DFT results

formula & space group & case & theory & remark & result & experimental value \\
\hline
monoclinic ScTi4TaGa8 intermetallic & No. 12 & uniaxially strained by -3% along [001] & PBE & - & longest distance from Ti to its first shell of neighbours 2.767 Å; mean transverse strain 0.850 % & - \\
tetragonal lead titanium tin oxide (Pb2TiSnO6) & No. 107 & P = 1.5 GPa & PBE & doubtful & mean electron effective mass 0.66 m_e & - \\
rhombohedral CNZr2 & No. 166 & - & LDA & - & mean Fermi velocity 8.354 10⁵ m/s; energy relative to the Fmmm structure 2.16 meV/atom & - \\
wurtzite MgO & P63mc & +2.4% uniaxial strain along [0001] & PBEsol & without LO-TO splitting & highest zone-center phonon frequency 519 cm-1 & unstrained MgO (rocksalt, Fm-3m): highest zone-centre phonon 401 cm⁻¹ (powder, IR absorption) \\
rhombohedral Cu3S3SeV & No. 160 & +0.75% isotropic strain within the (0001) plane & PBE0 & - & calculated smallest direct gap 3.149 eV & - \\
orthorhombic titanium molybdenum nitride (Ti3MoN2) & No. 44 & -2% isotropic strain within the (100) plane & r2SCAN & doubtful: the average over energy may be far from the value at the Fermi level itself, and can even change the other way & density of states within about 0.2 eV of the Fermi level 0.615 states/eV per atom & - \\
monoclinic ruthenium cobalt nickel silicide (RuCoNi2Si8) & No. 10 & -4.5% isotropic strain within the (001) plane & PBE & - & longest distance from Si to its first shell of neighbours 3.065 Å; strain normal to the (001) plane 5.458 % & - \\
tungsten disulfide & - & isolated sheet, +1.5% equibiaxial in-plane strain & PET-MAD-S 1.6 (machine-learned potential) & - & lowest optical phonon at the zone centre (negative if imaginary) 256.0 cm⁻¹ & - \\